compound  symmetry  case  functional  cell volume per atom [Å3/atom]  experimental value
CuLuO₂  R3̄m  -  r2SCAN  14.6  -
hcp Ag  P6₃/mmc  -  PBEsol  16.7  volume 17.81 Å³/atom (diffraction)
chalcopyrite InCuSe₂  -  +0.8% (110) biaxial strain  r2SCAN  24.8  unstrained InCuSe2 (I-42d): volume 24.26 Å³/atom (diffraction)
Ca3Cu2Zn2P4  P-3m1  -3% uniaxial strain along [0001]  PBEsol  17.8  unstrained Ca3Cu2Zn2P4 (P-3m1): volume 18.71 Å³/atom (diffraction)
Ge₃Si₂C  P3m1  +2.4% (112̄0) biaxial strain  LDA  18.6  -
ordered Hf₀.₂₅Zr₀.₇₅N  Pm3̄m  -  PBEsol  11.7  -
KHI2  P63/mmc  -  r2SCAN+D3(BJ)  44.3  -
Sn2TiSe4Te2  C2/m  at 3 GPa  rVV10  26.2  -
AuCu  Pm-3m  -  HSE06  14.8  AuCu (P4/mmm): volume 14.39 Å³/atom (diffraction)
wurtzite ZnO  P63mc  -0.8% biaxial strain in the (10-10) plane  Tersoff (force field)  11.7  unstrained ZnO (P63mc): volume 11.90 Å³/atom (293 K, diffraction)
In₄AsPSb₂  I4̄  uniaxial [001] strain of +2%  HSE06  31.0  -
TiMgN₂  Pnma  -  PET-OMat-S (machine-learned potential)  11.7  -
HfSeTe  P3m1  -  r2SCAN+D3(BJ)  28.0  -
Al₃Mo₂  Fdd2  -  r2SCAN  15.0  -
ZrRuIrIn  I-4m2  -  HSE06  16.7  -
In₂CaO₄  P2₁/m  -  MACE-MPA-0 (machine-learned potential)  14.8  -